At the DFT (PBE) level, calcite-type FeBO3 (R-3c) (remark: the highest of several in any direction) shows an ω_LO(Γ) of 1246 1/cm.
According to r2SCAN+rVV10, rock-salt EuS (Fm-3m) (remark: without LO-TO splitting) has a highest optical phonon frequency at Γ of 206 1/cm. In the lab, EuS (Fm-3m) shows a zone-centre TO phonon of 178 cm⁻¹ (300 K).
According to BEEF-vdW, Cr3C2 (Pnma) has an E_f of -0.07 eV/atom. When it is measured, the formation enthalpy is -85.4 kJ/mol, or -0.177 eV/atom (298 K).
According to HSE06 hybrid DFT, GdPd3 (Pm-3m) has a unit cell dimension a of 4.121 Å. When GdPd3 (Pm-3m) is measured, a = 4.085 Å (304 K, X-ray diffraction).
At the QSGW level, Pb5S2I6 (C2/m) (on the r2SCAN+rVV10 structure) shows a calculated minimum vertical gap between the valence and conduction bands of 3.26 eV. In the lab, it shows an optical gap of 2.0 eV (approximate value, reflection spectra).
According to HSE06+D3, GdRh2Si2 (I4/mmm) has an E_f of -1.39 eV/atom.
According to RPBE, ordered Ba0.5Sr0.5TiO3 (Fm-3m) has a mean atomic volume of 12.9 Å³ per atom.
According to r2SCAN+D3, rock-salt PbTe (Fm-3m) has an elastic modulus C33 of 123 GPa, an elastic modulus C44 of 15.5 GPa and an elastic modulus C66 of 15.5 GPa. As measured, it has a C44 of 13.22 GPa (single crystal, 300 K).